DFT results

r²SCAN run on Li2Co2(PO4)(P2O7) (#1) finished: formation energy = -2.13 eV/atom
r²SCAN run on Cs2AgGaF6 (#225) finished: volume per atom = 17.0 Å^3/atom
r2SCAN+U run on FeCr(BO3)2 (#14) finished: weak magnetic polarization (μ0M) = 12.6 mT
HSEsol run on KAgTe (#187) finished: formation energy = -0.73 eV/atom
r²SCAN run on HfMnSb (#62) finished: calculated bandgap = 0.00 eV
r2SCAN+rVV10 run on Rb2KAcCl6 (#225) finished: formation energy = -2.43 eV/atom
r²SCAN run on CeCo4B4-type YRh4B4 finished: formation energy = -0.64 eV/atom
r2SCAN+U run on Mn2O3(OH) (#12) finished: calculated density = 4.61 g cm⁻³, ΔE vs. competing phases = -2 meV/atom
r²SCAN run on La4NiSnSb3 (#71) finished: total magnetic moment per atom = 0.00 Bohr magnetons per atom
r2SCAN+rVV10 run on MgPdBr6 (R-3) finished: calculated bandgap = 0.63 eV
r2SCAN+D4 run on Se4O12 (#82) finished: volume per atom = 15.5 Å^3/atom [observed: Se4O12 (P-421c): volume 15.32 Å³/atom (diffraction)]
r²SCAN run on Li3Ni2FeO6 (#12) (remark: the magnetic order is undecided) finished: total magnetic moment per atom = 0.00 Bohr magnetons per atom